Calculated properties

| compound | symmetry | system | method | remark | result | expt. |
|---|---|---|---|---|---|---|
| Ca2BiI | R-3m | - | DFT-HSE06 | - | volume 36.2 Å³/atom | - |
| Nb2W3Ta4 | P-3m1 | - | r2SCAN+SOC | - | volume 17.2 Å³/atom | - |
| orthorhombic magnesium gallium tin nitride MgGa2SnN4 | No. 25 | - | HISS | doubtful | hole mass (harmonic mean over directions) 1.151 m_e | - |
| paramontroseite vanadium dioxide | - | under biaxial strain of -1.2% in the (010) plane | DFT-HSE06 | - | largest spin moment on one atom 0.883 μB; energy relative to the unstrained cell 2.300 meV/atom; mean in-plane stress, positive in tension -2.717 GPa | - |
| monoclinic potassium hafnium zirconium telluride K3HfZr2Te6 | No. 8 | - | DFT-r2SCAN | - | energy of formation -1.12 eV/atom | - |
| WO3 | Pbcm | +1.5% uniaxial strain along [100] | DFT-HSE06 | - | volume 14.0 Å³/atom | unstrained WO3 (P21/c): volume 13.24 Å³/atom (diffraction) |
| tetragonal lead zinc sulfide PbZn3S4 | No. 121 | - | DFT-PBEsol | - | bulk modulus 64 GPa | - |
| monoclinic SrGe2Br6 | No. 12 | - | rSCAN | doubtful: it includes the strain energy of another functional's geometry | energy of formation -1.26 eV/atom | - |
| monoclinic V2SiGe | No. 4 | - | DFT (LDA) | doubtful: it includes the strain energy of another functional's geometry | energy of formation -0.40 eV/atom | - |
| monoclinic Ag2La2ON3 | No. 6 | - | DFT-PBEsol | - | energy of formation -0.60 eV/atom | - |
| orthorhombic CoAg5 intermetallic | No. 65 | - | HSEsol | not the ground state; doubtful | spin polarisation near the Fermi level -4.27 % | - |
| Ba2Sc2O5 | P4/mmm | at 9 GPa | DFT-r2SCAN | - | volume 14.7 Å³/atom | - |
| monoclinic Li2SnGeSeS3 | No. 8 | - | DFT-HSE06 | - | density 3.496 g/cm³; mean distance to the nearest neighbour 2.347 Å; lattice constant a 8.471 Å; lattice constant b 9.220 Å; lattice constant c 6.043 Å; β of the conventional cell 130.0 ° | - |
| orthorhombic Cu5Ga intermetallic | No. 65 | - | DFT-PBEsol | - | energy of formation -0.08 eV/atom | - |
| tetragonal W2Mo2Si5Ge3 | No. 107 | - | DFT-PBEsol | - | energy of formation -0.36 eV/atom | - |
| cubic LiCu3 intermetallic | No. 221 | shear strain of +1.2% between the [110] and [001] directions | DFT-r2SCAN | - | mean distance to the nearest neighbour 2.525 Å; shortest distance from Cu to its first shell of neighbours 2.525 Å; longest distance from Cu to its first shell of neighbours 2.546 Å | - |